Simulation summary

SnO2 in P-3m1 was studied in PBEsol+SOC, where its theoretical minimum direct band gap equals 1.779 eV. In the lab, SnO2 (P42/mnm) shows a band gap of 3.5 eV (n-type electrode).
ordered W0.5Mo0.5O3 in Amm2 (at 3 gigapascals) was studied in HSE06@PBE, where its theoretical minimum direct band gap equals 2.983 eV.
Within HSE06@PBE, SrAlSiH in P3m1 (on the lattice of SrAlGeH) is found to have a theoretical minimum direct band gap of 1.677 eV.
Within PBEsol, Sr2SnTiO6 in Amm2 is found to have a theoretical minimum direct band gap of 2.934 eV.
AgGaSeS in I212121 (-3% biaxial strain parallel to (001)) was studied in r2SCAN, where its theoretical minimum direct band gap equals 1.228 eV. Experimentally, AgGaSeS (alloy, I-42d) has a band gap of 2.33 eV (nanostructure, UV-vis absorption edge extrapolation).
Within GW (G0W0@PBEsol), PbBr2 in R-3m is found to have a theoretical minimum direct band gap of 3.642 eV. In the lab, PbBr2 (Pnma) shows a band gap of 4.1 eV (8 K, two-photon excitation spectroscopy).
Within HSE06, a sheet of MgBr2 is found to have a theoretical minimum direct band gap of 6.114 eV.
Within r2SCAN, ordered PbZr0.5Hf0.5O3 in R3m (+1.6% [0001] uniaxial strain, lateral dimensions fixed) is found to have a theoretical minimum direct band gap of 3.568 eV.